Task: estimate the vdW-DF2 result for (C₂H₃N)₂(Br₂) [C2/m].
Answer: volume 14.8 Å³/atom

Task: estimate the DFT (PBE) result for Cs2Tl7I9 [Fmm2].
Answer: volume 74.3 Å³/atom

Task: estimate the r2SCAN meta-GGA result for CdAu₂F₈ [I4/m].
Answer: volume 14.9 Å³/atom
When CdAu2F8 (P4/mcc) is measured, the volume is 15.55 Å³/atom (diffraction).

Q: What does PBE0 give for K2Mg(CO3)2 [Cm]?
A: The volume is 15.9 Å³/atom.

Q: What does DFT (PBE) give for Ba₂LuBiO₆ [C2/m]?
A: The volume is 15.9 Å³/atom.

Task: estimate the r2SCAN meta-GGA result for LiIrAs [Pnma] (nonmagnetic calculation).
Answer: volume 15.5 Å³/atom

Q: What does DFT (PBE) give for Sc₇Ni₆Sb₇ [I-4m2]?
A: The volume is 19.8 Å³/atom.

Task: estimate the HSEsol result for Cs₂AgSbBr₆ double perovskite.
Answer: volume 34.2 Å³/atom

Task: estimate the r2SCAN meta-GGA result for LaCo₄ [I4/mmm].
Answer: volume 16.0 Å³/atom

Q: What does HSE06 hybrid DFT give for Rb₃IO₅ [Cmcm]?
A: The volume is 20.0 Å³/atom.

Task: estimate the r²SCANh result for La₂TiH₂O₄ [Fmm2].
Answer: volume 12.5 Å³/atom

Task: estimate the DFT (PBE) result for LaRhTl₂ [Cmcm].
Answer: volume 24.9 Å³/atom

Task: estimate the r2SCAN meta-GGA result for SrP₂O₆ [Cc].
Answer: volume 14.1 Å³/atom
In the lab, SrP2O6 (P21/c) shows a volume of 13.76 Å³/atom (diffraction).

Q: What does r²SCAN+rVV10 give for CaMg4ZnP4 [Pm]?
A: The volume is 19.7 Å³/atom.

Task: estimate the r2SCAN meta-GGA result for popovite (Cu₅O₂(AsO₄)₂).
Answer: volume 11.5 Å³/atom

Q: What does DFT (PBE) give for perovskite SrSnO₃ [Pnma]?
A: The volume is 13.7 Å³/atom.
In experiments on it, the volume is 13.07 Å³/atom (diffraction).